r2SCAN run on Pd5Cu (space group Cmmm) finished: cell volume per atom = 14.4 Å³/atom
PBEsol run on ZrCo3 (space group Pm-3m) finished: cell volume per atom = 12.5 Å³/atom
PBEsol run on LiCuAlGaSe4 (space group C2) finished: cell volume per atom = 22.1 Å³/atom
r²SCAN+D3(BJ) run on thiourea phase V (CH4N2S), +1.2% [001] uniaxial strain finished: cell volume per atom = 10.5 Å³/atom [measured: unstrained CH4N2S (Pnma): volume = 11.27 Å³/atom (diffraction)]
r2SCAN run on Ag2UO4 (space group I4/mmm) finished: cell volume per atom = 15.4 Å³/atom
r2SCAN run on HgAg5Zn2 (space group I4/mmm) finished: cell volume per atom = 17.2 Å³/atom
r²SCAN+D3(BJ) run on ScTaS4 (space group P2/m) finished: cell volume per atom = 21.1 Å³/atom
r2SCAN run on InAl3SbAs3 (space group P3m1) finished: cell volume per atom = 25.8 Å³/atom
r2SCAN run on TiCu6Al6 (space group Immm) finished: cell volume per atom = 13.5 Å³/atom
PET-OMat-S (machine-learned potential) run on Hf5Pd3 (space group P4/mmm) finished: cell volume per atom = 19.3 Å³/atom
r2SCAN run on BeAg2GeSe4 (space group Aem2) finished: cell volume per atom = 23.4 Å³/atom
r²SCAN+rVV10 run on C14H10N4O4 (space group P-1), at p = 1.5 GPa finished: cell volume per atom = 9.1 Å³/atom [measured: C14H10N4O4 (P-1) at ambient pressure: volume = 10.53 Å³/atom (298 K, diffraction)]
r²SCAN+D3(BJ) run on YAlI (space group P-3m1) finished: cell volume per atom = 29.8 Å³/atom
r2SCAN run on Hf4Si2CO (space group P-3m1) finished: cell volume per atom = 15.0 Å³/atom
rev-vdW-DF2 run on SnS (space group Imm2), -2% uniaxial strain along [001] finished: cell volume per atom = 24.4 Å³/atom [measured: unstrained SnS (Pnma): volume = 24.31 Å³/atom (diffraction)]
r2SCAN run on DyNi2Pb (space group Fm-3m) finished: cell volume per atom = 17.3 Å³/atom